First-principles data

MGGAC run on SrLaNS (space group R3m) finished: mean electron mass = 0.57 electron masses
rVV10 run on CuI (space group P-3m1) finished: lowest optical phonon at the zone centre (negative if imaginary) = 29.41 cm⁻¹
HISS run on La2Rh2Au (space group P2/m) finished: volume = 23.3 Å³ per atom
PET-OMat-S (machine-learned potential) run on NbAs2 (space group C2/m), (100) plane strained biaxially by +1.5% finished: energy relative to the unstrained cell = 5.258 meV/atom, mean in-plane stress, positive in tension = 2.928 GPa
PET-OMat-S+D3(BJ) (machine-learned potential) run on BaZrO3 (space group I4/mcm), -1.5% biaxial strain in the (001) plane finished: energy relative to the unstrained cell = 5.995 meV/atom, mean in-plane stress, positive in tension = -4.339 GPa
r2SCAN run on tetragonal Cu2CdGeSe4 (remark: without LO-TO splitting) finished: top optical phonon = 264 cm⁻¹ [measured: Cu2CdGeSe4 (Pmn21): highest zone-centre phonon 277 cm⁻¹ (powder, 295 K, micro-Raman)]
PET-OMat-S (machine-learned potential) run on chalcopyrite ZnGeAs2 finished: volume = 23.6 Å³ per atom [measured: volume 22.40 Å³/atom (diffraction)]
PBEsol run on Hf2OS (space group P63/mmc) finished: bulk modulus = 188 GPa
GAM run on Ga7As4Sb3 (space group R3m) finished: volume = 27.7 Å³ per atom
WC run on WC-type MoC finished: density of states within about 0.2 eV of the Fermi level = 0.213 states/eV per atom, mean Fermi velocity = 5.665 10⁵ m/s
r2SCAN run on LiSr2AgO4 (space group P4/mmm) finished: lattice constant a = 5.715 Å, lattice constant c = 3.403 Å, density = 5.290 g/cm³, mean distance to the nearest neighbour = 2.171 Å
r2SCAN run on SnCd4Se5 (space group I-4), (001) plane strained biaxially by +1% finished: strain normal to the (001) plane = -1.558 %
SOGGA11 run on Mg3SSe2 (space group Immm), (001) plane strained biaxially by +2% finished: calculated band gap = 2.21 eV
r2SCAN run on Pt2NiSi6 (space group P-3m1) finished: density of states within about 0.2 eV of the Fermi level = 0.273 states/eV per atom
HSE06 run on Zn5NiO6 (space group C2/m) finished: calculated band gap = 2.69 eV
RPA@r2SCAN run on ZrSSe (space group P21/m) finished: energy relative to the P3m1 structure = 8.34 meV/atom
r2SCAN run on Mg3Te2S (space group Cc) finished: shortest distance from Mg to its first shell of neighbours = 2.475 Å, longest distance from Mg to its first shell of neighbours = 2.810 Å
r2SCAN run on Ba2In2O5 (space group Ima2) finished: static permittivity = 14.3
HSE06 run on BSi2As (space group I-42d), at the lattice parameters of BSi2P finished: calculated smallest direct gap = 0.532 eV
N12 run on NbSTe (space group P3m1), at the lattice parameters of VSTe finished: density of states within about 0.2 eV of the Fermi level = 0.807 states/eV per atom
MACE-MPA-0 (machine-learned potential) run on In5N2PSbAs (space group Cm) finished: energy of formation = 0.04 eV per atom
HSE06 run on AuCuGa (space group P3m1) finished: density of states within about 0.2 eV of the Fermi level = 0.239 states/eV per atom, mean Fermi velocity = 10.89 10⁵ m/s
PBEsol run on ordered Mo0.75W0.25 (space group Fm-3m) (remark: without LO-TO splitting) finished: top optical phonon = 228 cm⁻¹
r2SCAN+SOC run on Mg2HfZr3In6 (space group I4mm), at 4.5 GPa finished: volume = 20.9 Å³ per atom
r2SCAN run on MnNi5 (space group Cmmm) (remark: without LO-TO splitting) finished: top optical phonon = 289 cm⁻¹
rev-vdW-DF2 run on rutile NbO2 (space group P42/mnm), at a pressure of 2.5 GPa (remark: without LO-TO splitting) finished: top optical phonon = 669 cm⁻¹
MACE-MPA-0 (machine-learned potential) run on LaFe2Ge2 (space group I4/mmm), -0.8% [100] uniaxial strain (remark: without LO-TO splitting) finished: top optical phonon = 247 cm⁻¹
r2SCAN run on CaAg2GaGe (space group I4mm), at the lattice parameters of SrAg2GaGe (remark: without LO-TO splitting) finished: top optical phonon = 216 cm⁻¹
r2SCAN run on Rb2HfBr4I2 (space group C2/m) finished: calculated band gap = 3.19 eV
GFN1-xTB (tight binding) run on B1 InP, -2.25% [111] uniaxial strain (remark: without LO-TO splitting) finished: top optical phonon = 242 cm⁻¹ [measured: unstrained InP (zinc blende, F-43m): highest zone-centre phonon 305 cm⁻¹ (single crystal, 300 K, Raman scattering)]
LDA run on MoS3 (space group Imma) finished: density of states within about 0.2 eV of the Fermi level = 0.714 states/eV per atom
WC run on NbIr3 (space group P63/mmc), on the lattice of WIr3 (remark: doubtful) finished: density of states within about 0.2 eV of the Fermi level = 0.346 states/eV per atom